- Ge3PbC4 (P-6m2): rev-vdW-DF2 (remark: without LO-TO splitting) highest phonon wavenumber at q = 0 (without LO–TO splitting) 852 cm-1
- MoRhP (P-62m): MACE-MPA-0 (machine-learned potential) (remark: without LO-TO splitting) highest phonon wavenumber at q = 0 (without LO–TO splitting) 434 cm-1
- TiNbMoPt (F-43m): DFT-HSE06 (remark: without LO-TO splitting) highest phonon wavenumber at q = 0 (without LO–TO splitting) 234 cm-1
- BaIn2 (Imma), +1.5% biaxial strain in the (001) plane, other dimensions held: DFT-PBEsol (remark: without LO-TO splitting) highest phonon wavenumber at q = 0 (without LO–TO splitting) 136 cm-1
- Heusler Co2MnSb (Fm-3m): DFT-r2SCAN (remark: without LO-TO splitting) highest phonon wavenumber at q = 0 (without LO–TO splitting) 240 cm-1
- Li3H2F (P-3m1): PET-MAD-S 1.6 (machine-learned potential) (remark: without LO-TO splitting) highest phonon wavenumber at q = 0 (without LO–TO splitting) 1115 cm-1
- TiCuZnGa (Pmmm): PET-OMat-S (machine-learned potential) (remark: without LO-TO splitting) highest phonon wavenumber at q = 0 (without LO–TO splitting) 281 cm-1
- TaW4Mo (Cmm2): EAM (force field) (remark: without LO-TO splitting) highest phonon wavenumber at q = 0 (without LO–TO splitting) 241 cm-1
- TaNbPd2 (P4/mmm): DFT-HSE06 (remark: without LO-TO splitting) highest phonon wavenumber at q = 0 (without LO–TO splitting) 225 cm-1
- ordered Cd0.5Zn0.5Se0.5Te0.5 (I2_12_12_1), at 6 GPa: Stillinger-Weber (force field) (remark: without LO-TO splitting) highest phonon wavenumber at q = 0 (without LO–TO splitting) 324 cm-1
- Hf3Mo (Immm): DFT-HSE06 (remark: without LO-TO splitting) highest phonon wavenumber at q = 0 (without LO–TO splitting) 209 cm-1
- SrCuNiZn2 (Cmcm): DFT-HSE06 (remark: without LO-TO splitting) highest phonon wavenumber at q = 0 (without LO–TO splitting) 199 cm-1
- Cl (P2_1/c): DFT (LDA) (remark: without LO-TO splitting) highest phonon wavenumber at q = 0 (without LO–TO splitting) 436 cm-1 [lab value: Cl (Cmce): highest zone-centre phonon 540 cm⁻¹ (15 K, Raman spectroscopy)]
- SrBeSbH (P3m1): PET-MAD-S 1.6 (machine-learned potential) (remark: without LO-TO splitting) highest phonon wavenumber at q = 0 (without LO–TO splitting) 1517 cm-1
- scheelite-type YVO4 (I4_1/a): DFT-PBEsol (remark: without LO-TO splitting) highest phonon wavenumber at q = 0 (without LO–TO splitting) 832 cm-1 [lab value: highest zone-centre phonon 829.4 cm⁻¹ (Raman scattering)]
- Bi2Te3-type In2Te3, +4.5% uniaxial strain along [11-20], other dimensions held: r²SCAN+D3(BJ) (remark: without LO-TO splitting) highest phonon wavenumber at q = 0 (without LO–TO splitting) 150 cm-1